MgPbHfTiO6 (F-43m, #216) by PBEsol+U -> cell volume per atom 13 Å^3/atom
Na2Cu2SeTe (P4mm) by DFT-HSE06 -> theoretical energy band gap 1.4 eV
Ba3SrNb2O9 (P-3m1, #164), biaxially strained by +1.5% in the (0001) plane by DFT-PBE -> cell volume per atom 16 Å^3/atom; vs measured: unstrained Ba3SrNb2O9 (P63/mmc): volume = 16.33 Å³/atom (diffraction)
Cr4VN5 (R-3m) by TPSS (remark: doubtful: it includes the strain energy of another functional's geometry) -> formation energy per atom -0.5 eV per atom
PbAs2O6 (P-31m, #162), at the lattice parameters of HgAs2O6 by PET-OMat-S (machine-learned potential) (remark: without LO-TO splitting) -> maximum zone-center phonon frequency (no LO-TO splitting) 750 cm^-1
WC-type NbN (P-6m2) by TPSS -> density of states within about 0.2 eV of the Fermi energy 0.101 states/eV per atom
ordered Si0.5Ge0.5 (R3m, #160) by MACE-MPA-0 (machine-learned potential) -> cell volume per atom 22 Å^3/atom
Hf3Zr3Ge2O16 (C2) by MACE-MPA-0+D3(BJ) (machine-learned potential) -> isotropic shear modulus μ (Hill approximation) 59.84 GPa, Young's modulus (Voigt–Reuss–Hill average) 164.2 GPa, Poisson's ratio (Voigt–Reuss–Hill average) 0.372, longitudinal sound velocity v_l (polycrystalline) 6.206 km/s, transverse wave speed c_T in a polycrystalline solid 2.805 km/s, elastic Debye temperature θ_D 423.3 K
CdHgZn2S4 (P3m1, #156), biaxially strained by +1% in the (0001) plane by Stillinger-Weber (force field) -> elastic strain energy 2.006 meV per atom, half-trace of the in-plane stress tensor (compression negative) 1.453 GPa
Ge2Si (I-4m2, #119), biaxially strained by +1% in the (110) plane by DFT (LDA) -> cell volume per atom 22 Å^3/atom
rhombohedral Sb, input structure in space group R-3m by MACE-MPA-0 (machine-learned potential) (remark: doubtful: it includes the strain energy of another functional's geometry) -> ΔE relative to Pm-3m -26.87 meV per atom
InGaAsSb (R3m, #160) by PET-OMAD-S (machine-learned potential) -> cell volume per atom 29 Å^3/atom
ZrTe5, nanosheet, strained +0.75% along both in-plane axes by DFT-PBEsol -> E_vac − E_F 4.5 eV
La2YAlO6 (P4/mmm) by DFT-PBE -> formation energy per atom -3.1 eV per atom
Sr2PtSO6 (C2/m) by SevenNet-l3i5 (machine-learned potential) -> cell volume per atom 14 Å^3/atom
ordered GeS0.5Se0.5 (Pmn21, #31) by vdW-DF -> formation energy per atom -0.4 eV per atom
PdNi7Ge4Si4 (Pm), +1.6% uniaxial strain along [001] by DFT-r2SCAN -> density of states within about 0.4 eV of the Fermi energy 0.301 states/eV per atom, elastic strain energy 1.231 meV per atom, uniaxial stress σ (positive in tension) 1.989 GPa
In8Te4Se3S (P3m1, #156) by PET-OMat-S+D3(BJ) (machine-learned potential) -> bulk modulus K 27 GPa
ZnSiN2 (R3m), +1% biaxial strain in the (0001) plane by DFT-PBE -> out-of-plane strain ε_⊥ for the (0001) orientation -0.469 %
GaAl2N3 (Immm, #71) by DFT-r2SCAN -> m_h* (harmonic average over directions) 0.720 m_e
TiSi3O8 (I-42d, #122), I-4-ordered by MACE-MPA-0 (machine-learned potential) -> cell volume per atom 19 Å^3/atom
YSc2In2N5 (Imm2, #44), biaxially strained by -2% in the (001) plane by DFT-PBEsol -> average electron effective mass 0.27 m_e
MgGeN2 (P3m1, #156), under 6 GPa pressure by DFT-PBEsol (remark: doubtful) -> shortest N–X distance (X in the first shell) 1.747 Å
TiHf2NbO8 (P2), -1.5% uniaxial strain along [010] by DFT-PBEsol -> cell volume per atom 13 Å^3/atom